DFT results

Calculations on PdCo5 (P-6m2) (-1.2% biaxial strain in the (11-20) plane) with MEAM (force field) yield a volume of 11.7 Å³/atom.

Calculations on Sb2ScAlO6 (Pmm2) with rev-vdW-DF2 yield a volume of 12.8 Å³/atom.

With GGA-PBEsol, we obtain for MgPb (P-6m2, hexagonal) a volume of 25.8 Å³/atom.

With DFT-LDA, we obtain for AgInTe2 (R3m, rhombohedral) a volume of 26.1 Å³/atom. Experiment gives AgInTe2 (I-42d) a volume of 33.02 Å³/atom (diffraction).

Calculations on ZrSi5N8 (I-4, tetragonal) with PET-MAD-S 1.6 (machine-learned potential) yield a volume of 10.5 Å³/atom.

With PET-OMat-S (machine-learned potential), we obtain for AlTiCN (P4/mmm, tetragonal) a volume of 9.6 Å³/atom.

Calculations on CaAgAs (P-62m, hexagonal) with GGA-PBE yield a volume of 21.8 Å³/atom. Experiment gives it a volume of 21.32 Å³/atom (diffraction).

Calculations on GaAl2N2P (P2_1, monoclinic) (+2% uniaxial strain parallel to [100]) with PET-OMAD-S (machine-learned potential) yield a volume of 13.4 Å³/atom.